First-principles data

Task: estimate the r²SCAN result for cubic Ga$_4$Mn (Im-3m, No. 229) (-1% biaxial strain in the (110) plane) (remark: not the ground state).
Answer: calculated VBM–CBM gap 0.00 eV
Experimentally, unstrained Ga4Mn (Im-3m) has a band gap of 0 eV (a metal, no gap).

Q: What does SevenNet-l3i5 (machine-learned potential) give for orthorhombic CuZn$_7$ (Fmmm, No. 69) (-4.5% biaxial strain in the (010) plane)?
A: The elastic strain energy is 15.77 meV atom⁻¹ and the ⟨σ$_∥$⟩ (tension positive) is -4.213 GPa.

Task: estimate the PET-MAD-S 1.6+D3(BJ) (machine-learned potential) result for orthorhombic ordered Cd$_{0.4}$Mg$_{0.6}$S$_{0.6}$Se$_{0.4}$ (Imm2, No. 44) (-0.8% biaxial strain in the (010) plane).
Answer: V/N 24.4 A^3/atom

Task: estimate the PET-OMat-S+D3(BJ) (machine-learned potential) result for monoclinic InHg$_2$CuS$_4$ (Cm, No. 8) (-2.4% biaxial strain in the (100) plane).
Answer: elastic strain energy 8.094 meV atom⁻¹ and ⟨σ$_∥$⟩ (tension positive) -2.334 GPa

Q: What does HSE06 give for trigonal Ti$_4$Si$_2$CN (P-3m1, No. 164) (remark: without LO-TO splitting)?
A: The maximum zone-center phonon frequency (no LO-TO splitting) is 672 1/cm.

Task: estimate the r2SCAN+D3(BJ) result for monoclinic C$_7$H$_4$Br$_2$O (P2$_1$/m, No. 11) (+3% biaxial strain in the (010) plane).
Answer: hole conductivity effective mass (directional harmonic mean) 1.398 m0, elastic strain energy 1.792 meV atom⁻¹ and ⟨σ$_∥$⟩ (tension positive) 0.676 GPa

Task: estimate the PET-OMat-S (machine-learned potential) result for monoclinic ordered CdS$_{0.25}$Se$_{0.25}$Te$_{0.5}$ (C2/m, No. 12).
Answer: V/N 25.5 A^3/atom

Q: What does r2SCAN+SOC give for rhombohedral Cu$_2$PdMg$_4$ (R-3m, No. 166) (remark: doubtful: it includes the strain energy of another functional's geometry)?
A: The E$_f$ is -0.22 eV/atom.

Q: What does SOGGA give for rhombohedral Al$_3$Cu$_3$Ru (R3m, No. 160)?
A: The V/N is 13.2 A^3/atom.

Task: estimate the TM result for monoclinic Cd$_2$Ti$_5$ (C2/m, No. 12).
Answer: calculated VBM–CBM gap 0.00 eV

Task: estimate the PBEsol+DMFT result for tetragonal NiPt$_6$Ru (P4/mmm, No. 123).
Answer: maximum dynamically screened moment of a d shell in the paramagnetic state 0.573 μB, largest unscreened (instantaneous) d-shell local moment 1.696 μB and quasiparticle mass enhancement 1.396

Q: What does PBEsol give for monoclinic Pt$_3$Pd$_3$Ge$_8$ (Pm, No. 6) (Pm order with 50% unlike pairs)?
A: The V/N is 17.3 A^3/atom.

Task: estimate the SevenNet-0 (machine-learned potential) result for tetragonal TiCs$_2$Cl$_2$Br$_4$ (I4/mmm, No. 139).
Answer: C44 3.56 GPa, Poisson's ratio ν$_H$ in the Hill approximation 0.363, isotropic aggregate V$_P$ 1.887 km/s, speed of sound (shear waves, polycrystal) 0.874 km/s and Debye temperature Θ$_D$ from the average sound velocity 88.44 K

Q: What does LDA give for tetragonal SnNi$_2$Cu (P4/mmm, No. 123)?
A: The density of states within about 0.2 eV of the Fermi energy is 0.551 states/eV per atom and the mean carrier speed at the Fermi energy is 4.689 10⁵ m/s.

Task: estimate the r²SCAN result for tetragonal SnHfO$_4$ (I-4m2, No. 119).
Answer: cell length a 3.959 angstrom, unit cell dimension c 10.59 angstrom, density 7.230 g/cc and mean distance to the closest neighbouring atom 2.048 angstrom

Task: estimate the SCAN+rVV10 result for trigonal ordered Ta$_{0.5}$Nb$_{0.5}$S$_2$ (P-3m1, No. 164) (+2% biaxial strain in the (0001) plane, other dimensions held).
Answer: calculated VBM–CBM gap 0.00 eV

Task: estimate the vdW-DF-cx result for CuPd4In (Cmmm).
Answer: density of states within about 0.2 eV of the Fermi energy 0.387 states/eV per atom

Q: What does LDA give for orthorhombic TaYN$_2$O (Pmc2$_1$, No. 26) (at 20 GPa)?
A: The calculated direct band gap is 1.286 eV.
In the lab, TaYN2O (alloy, Pnma) at ambient pressure shows a band gap of 2.1 eV (diffuse reflectance).

Task: estimate the r²SCAN result for La2Ti2SiO9 (C2/m) (remark: doubtful).
Answer: effective mass of electrons 2.34 m0

Task: estimate the PBEsol result for rhombohedral Sn$_2$MgBaO$_6$ (R3, No. 146) (remark: doubtful: two programs disagree under PBEsol).
Answer: hole conductivity effective mass (directional harmonic mean) 1.986 m0

Q: What does PET-OMat-S (machine-learned potential) give for orthorhombic Ni$_5$Pd$_2$Co (Cmmm, No. 65)?
A: The E$_f$ is 0.03 eV/atom.

Task: estimate the r²SCAN result for tetragonal Ir$_3$PtZr$_2$Si$_4$ (P-4m2, No. 115) (on the lattice of Zr2PtNi3Si4).
Answer: compression modulus 351 GPa

Task: estimate the PBEsol result for monoclinic ordered Mg$_{0.125}$Hg$_{0.875}$O (Cm, No. 8) (remark: doubtful).
Answer: hole conductivity effective mass (directional harmonic mean) 1.774 m0

Q: What does PBEsol give for trigonal ordered MgS$_{0.25}$Se$_{0.75}$ (P3m1, No. 156)?
A: The Voigt–Reuss–Hill shear modulus is 15.21 GPa, the Hill Young's modulus E$_H$ is 41.44 GPa, the C11 is 72.71 GPa, the C12 is 42.89 GPa and the C13 is 37.38 GPa.

Q: What does PBEsol+D3(BJ) give for orthorhombic aurous iodide (AuI) (Cmcm, No. 63) (remark: doubtful: it relaxed to a cell whose proportions differ from the given one's by over 8%)?
A: The E$_f$ is -0.14 eV/atom.
As measured, AuI (P42/ncm) has a formation enthalpy of 0.2 kcal/mol (298 K).

Q: What does MACE-MPA-0 (machine-learned potential) give for ZnGa3 (P4/mmm) (+0.5% uniaxial strain along [110]) (remark: doubtful: it relaxed to a cell whose proportions differ from the given one's by over 8%)?
A: The V/N is 18.0 A^3/atom.

Task: estimate the HSE06 result for hexagonal Ga$_4$SiC$_4$ (P6$_3$mc, No. 186).
Answer: calculated VBM–CBM gap 1.71 eV

Task: estimate the LDA result for monoclinic Pb$_4$AtI$_7$ (Cm, No. 8).
Answer: hole conductivity effective mass (directional harmonic mean) 0.525 m0

Q: What does LDA give for monoclinic C$_6$H$_8$N$_2$O$_2$ (P2$_1$/c, No. 14) (at 8 GPa)?
A: The V/N is 6.4 A^3/atom.
When C6H8N2O2 (P21/c) at ambient pressure is measured, the volume is 8.64 Å³/atom (173 K, diffraction).

Q: What does LDA give for tetragonal carbon dioxide (CO$_2$) (P4$_2$/mnm, No. 136) (at 4 GPa)?
A: The effective mass of electrons is 1.10 m0.

Task: estimate the PBEsol result for MnCu4S5 (I-4).
Answer: V/N 16.9 A^3/atom

Q: What does r2SCAN+SOC give for V$_2$Ta Laves phase (Fd-3m, No. 227)?
A: The density of states within about 0.2 eV of the Fermi energy is 1.372 states/eV per atom.